formula  space group  system  functional  remark  result  observed
AsOF  #33  -  DFT-PBEsol  -  calculated smallest valence-to-conduction band gap at the same k-point 4.242 eV  -
La$_{2}$Sc$_{2}$Si$_{2}$N  #139  -  DFT-PBEsol  -  bulk modulus B 85 GPa  -
MgLaNO  #26  -  DFT-PBEsol  without LO-TO splitting  highest phonon wavenumber at q = 0 (without LO–TO splitting) 517 cm^-1  -
nickel cobalt oxide NiCoO$_{2}$  #166  -  MS-PBEl  -  volume 9.6 A^3/atom  -
Ti2N  Pmmn  -  DFT-PBEsol  without LO-TO splitting  highest phonon wavenumber at q = 0 (without LO–TO splitting) 648 cm^-1  -
BaSe3  P-421m  +1.2% uniaxial strain along [100]  DFT-PBEsol  -  volume 27.0 A^3/atom  unstrained BaSe3 (P-421m): volume 28.15 Å³/atom (diffraction)
La$_{2}$OS$_{2}$  #72  -  DFT-HSE06  -  calculated bandgap 1.92 eV  -
Y$_{2}$SiSe  #123  -  DFT (LDA)  -  Debye temperature from elastic wave velocities 364.3 K  -
Ti$_{4}$AlGeN$_{2}$  #187  -  DFT-r2SCAN  -  volume 12.9 A^3/atom  -
Nb3RuCN3  Pm  on the lattice of Mo3RuCN3  optPBE-vdW  -  electronic DOS in a window of about ±0.2 eV centered on the Fermi energy 0.378 states/eV per atom  -
Mo$_{2}$BGa  #194  -  r2SCAN+SOC  -  volume 13.5 A^3/atom  -
FeCo2NiB2  Fmm2  -  DFT (LDA)  -  magnetization M 0.64 μB/atom  -